Computed values

1. Au2GeSiS4 [Fmm2]: DFT-r2SCAN (remark: doubtful: two programs disagree under PBEsol) unit-cell parameter c 10.91 angstrom
2. GeP [R3m]: r2SCAN+D3(BJ) (remark: doubtful) unit-cell parameter c 23.01 angstrom
3. CdB [R-3m]: DFT-r2SCAN (remark: doubtful: two programs disagree under PBEsol) unit-cell parameter c 18.95 angstrom
4. CaPbTi2O6 [Pmm2]: DFT-HSE06 (remark: doubtful: two programs disagree under PBEsol) unit-cell parameter c 4.676 angstrom
5. YRh2NiB [P4/mmm], +1% uniaxial strain along [100]: DFT-r2SCAN unit-cell parameter c 3.963 angstrom, volumetric mass density 8.672 g/cm³, avg. NN distance rNN 2.207 angstrom, d_min(Y–first shell) 2.876 angstrom, maximum first-shell Y–neighbour separation r_max 2.966 angstrom, average transverse strain -0.253 %
6. NiPbO3 [R-3]: DFT-r2SCAN (remark: doubtful: two programs disagree under PBEsol) unit-cell parameter c 21.98 angstrom
7. Hf2Ag [I4/mmm]: DFT-r2SCAN (remark: doubtful: two programs disagree under PBEsol) unit-cell parameter c 11.95 angstrom
8. VGaF6 [R-3]: DFT-HSE06 (remark: doubtful: two programs disagree under PBEsol) unit-cell parameter c 13.25 angstrom, avg. NN distance rNN 1.897 angstrom, d_min(F–first shell) 1.891 angstrom
9. HfSnPt3Se10 [P3m1], at 1.5 GPa: r2SCAN+D3(BJ) (remark: doubtful: two programs disagree under rVV10) unit-cell parameter c 27.21 angstrom
10. InBP2 [R3m], +2.4% uniaxial strain along [1-100]: DFT-r2SCAN unit-cell parameter c 18.76 angstrom, volumetric mass density 4.203 g/cm³, avg. NN distance rNN 2.126 angstrom, d_min(P–first shell) 1.937 angstrom, maximum first-shell P–neighbour separation r_max 2.287 angstrom, average transverse strain -0.560 %
11. scheelite-type HfSiO4, -2.4% biaxial strain in the (110) plane: DFT-r2SCAN unit-cell parameter c 10.21 angstrom, volumetric mass density 7.948 g/cm³, avg. NN distance rNN 1.717 angstrom, d_min(Si–first shell) 1.634 angstrom, maximum first-shell Si–neighbour separation r_max 1.648 angstrom, out-of-plane strain normal to (110) 1.867 %; vs experimental value: unstrained HfSiO4 (scheelite type, I41/a): a = 4.719, c = 10.433 Å, density = 7.76 g/cm³
12. MgBeGe2P4 [I-4], +1% biaxial strain in the (110) plane: DFT-HSE06 unit-cell parameter c 10.81 angstrom, volumetric mass density 3.150 g/cm³, avg. NN distance rNN 2.286 angstrom, d_min(P–first shell) 2.216 angstrom, maximum first-shell P–neighbour separation r_max 2.488 angstrom, out-of-plane strain normal to (110) -0.579 %
13. MgCeSn [I4/mmm], +3% biaxial strain in the (100) plane: DFT-PBEsol unit-cell parameter c 16.58 angstrom, volumetric mass density 5.752 g/cm³, avg. NN distance rNN 3.131 angstrom, d_min(Sn–first shell) 3.082 angstrom, maximum first-shell Sn–neighbour separation r_max 3.296 angstrom, out-of-plane strain normal to (100) -2.257 %
14. TeS2 [C2], +3.6% biaxial strain in the (100) plane: r2SCAN+D3(BJ) unit-cell parameter c 5.080 angstrom, volumetric mass density 3.864 g/cm³, avg. NN distance rNN 2.207 angstrom, d_min(S–first shell) 2.074 angstrom, maximum first-shell S–neighbour separation r_max 2.074 angstrom, out-of-plane strain normal to (100) -5.465 %
15. RbCdInF6 [P312]: DFT-r2SCAN (remark: doubtful: two programs disagree under PBEsol) unit-cell parameter c 5.858 angstrom
16. PbFCl-type SrFI: DFT-r2SCAN (remark: doubtful: two programs disagree under PBEsol) unit-cell parameter c 9.206 angstrom; vs experimental value: c = 8.833 Å